Q: What does DD-r2SCANH give for Ba$_2$SrSeO$_6$ (Fm-3m, #225)?
A: The theoretical minimum direct band gap is 5.804 eV.

Q: What does GGA-PBEsol give for Sn$_2$O$_3$ (tin sesquioxide) (P2$_1$/c, #14) (-2.25% biaxial strain parallel to (001))?
A: The theoretical minimum direct band gap is 1.466 eV.

Task: estimate the TASK result for KScSe$_2$ (P-3m1, #164).
Answer: theoretical minimum direct band gap 2.818 eV

Q: What does DD-r2SCANH give for Cs$_2$HfF$_6$ (cesium hexafluorohafnate) (P-3m1, #164)?
A: The theoretical minimum direct band gap is 12.85 eV.

Q: What does DFT-LDA give for NaH (sodium hydride) (Fm-3m, #225)?
A: The theoretical minimum direct band gap is 4.507 eV.

Q: What does HSE give for SiC (silicon carbide) (I2$_1$2$_1$2$_1$, #24) (-1% biaxial strain parallel to (001))?
A: The theoretical minimum direct band gap is 0.164 eV.
In experiments on unstrained SiC (3C, F-43m), the smallest direct gap is 5.8 eV (X5v-X1c critical point transition, assigned with band calculation, reflectivity).

Q: What does HSE give for In3GaPAs3 (Amm2)?
A: The theoretical minimum direct band gap is 0.424 eV.

Task: estimate the evGW0@r2SCAN result for InAu$_2$AsTe$_4$ (P1, #1).
Answer: theoretical minimum direct band gap 0.817 eV

Q: What does DSH give for anti-La2O3-type magnesium nitride?
A: The theoretical minimum direct band gap is 3.244 eV.
Experimentally, Mg3N2 (anti-bixbyite, Ia-3) has a band gap of 2.8 eV.

Q: What does HSE give for BaTaNbO$_6$ (Cm, #8) (+0.75% axial strain in the [001] direction)?
A: The theoretical minimum direct band gap is 5.306 eV.

Task: estimate the GGA-PBEsol result for In$_3$GaP$_2$Sb$_2$ (C2, #5) (remark: doubtful: the gap is so narrow that the bands may be crossed or inverted).
Answer: theoretical minimum direct band gap 0.121 eV

Task: estimate the SOGGA11-X result for α-MgCl2 (R-3m) (+1.8% shear strain between [1-100] and [11-20]).
Answer: theoretical minimum direct band gap 8.905 eV
In experiments on unstrained MgCl2 (R-3m), the band gap is 7.5 eV (estimated from Cl K X-ray emission and absorption spectra).

Q: What does DFT-LDA give for RbKCa2P2 (P4mm)?
A: The theoretical minimum direct band gap is 1.637 eV.

Task: estimate the r²SCAN result for PbB2SnO6 (R-3) (+2% uniaxial strain along [0001]).
Answer: theoretical minimum direct band gap 4.673 eV

Q: What does HSE give for K2AgRhF6 (Fm-3m)?
A: The theoretical minimum direct band gap is 3.841 eV.

Q: What does vdW-DF-cx give for WMoS$_4$ (P-6m2, #187) (+4.5% biaxial (0001) strain at constant perpendicular cell length)?
A: The theoretical minimum direct band gap is 1.116 eV.
Experiment gives unstrained Mo0.5W0.5S2 (alloy, 2H, P63/mmc) a smallest direct gap of 1.94 eV (80 K, reflectance spectroscopy).

Task: estimate the DFT-LDA result for NaKSeS (P3m1, #156).
Answer: theoretical minimum direct band gap 1.080 eV

Q: What does HSE give for RbScTe$_2$ (P6$_3$/mmc, #194) (-0.8% biaxial strain parallel to (0001))?
A: The theoretical minimum direct band gap is 2.222 eV.

Task: estimate the evGW@r2SCAN result for Rb$_2$TlPO$_4$ (Imm2, #44) (constrained to the K$_2$TlPO$_4$ lattice).
Answer: theoretical minimum direct band gap 6.678 eV

Q: What does vdW-DF give for Ba$_2$Te$_2$SeS (P1, #1)?
A: The theoretical minimum direct band gap is 0.496 eV.

Task: estimate the r2SCAN+D3(BJ) result for SrMg$_2$Zr$_2$O$_7$ (Imm2, #44) (constrained to the SrMg$_2$Ti$_2$O$_7$ lattice).
Answer: theoretical minimum direct band gap 4.418 eV

Task: estimate the GGA-PBEsol result for BaBi$_2$O$_6$ (P-31m, #162) (constrained to the SrBi$_2$O$_6$ lattice).
Answer: theoretical minimum direct band gap 1.524 eV
As measured, unstrained BaBi2O6 (P-31m) has an optical gap of 2.6 eV (diffuse reflectance).

Q: What does HSE give for MgGeO$_2$ (P6$_3$mc, #186)?
A: The theoretical minimum direct band gap is 2.569 eV.

Task: estimate the GW (G0W0@HSE06) result for CaGeS2 (Pm).
Answer: theoretical minimum direct band gap 1.108 eV

Task: estimate the HSE result for TiSi$_2$C$_3$ (P3m1, #156) (-3% axial strain in the [0001] direction).
Answer: theoretical minimum direct band gap 2.200 eV

Task: estimate the DD-RSH-CAM result for hexagonal LiO (P63/mmc) (-0.5% uniaxial strain along [11-20]).
Answer: theoretical minimum direct band gap 6.988 eV
In experiments on unstrained LiO (P63/mmc), the optical gap is 3.0 eV (powder, 295 K, UV/Vis diffuse reflectance).

Task: estimate the HSE result for Ga$_4$Se$_3$S$_5$ (P1, #1) (+2.4% biaxial (001) strain at constant perpendicular cell length).
Answer: theoretical minimum direct band gap 1.892 eV

Q: What does GW (G0W0@HSE06) give for KInC$_2$O$_6$ (R-3, #148) (-0.8% biaxial strain parallel to (0001))?
A: The theoretical minimum direct band gap is 7.903 eV.

Task: estimate the DSH result for Ba$_3$MgO$_4$ (Cmmm, #65).
Answer: theoretical minimum direct band gap 4.525 eV

Task: estimate the HSE result for CuIn$_3$Sb$_2$S$_2$ (P-4m2, #115) (remark: doubtful).
Answer: theoretical minimum direct band gap 0.222 eV

Task: estimate the WC result for MgZnHfTiN$_4$ (P2/m, #10) (-1.2% biaxial strain parallel to (001)).
Answer: theoretical minimum direct band gap 0.798 eV

Q: What does GGA-PBEsol give for GeO$_2$ (germanium oxide) (Ima2, #46)?
A: The theoretical minimum direct band gap is 3.773 eV.
Experimentally, GeO2 (rutile, P42/mnm) has an optical gap of 5.35 eV (direct-allowed transition).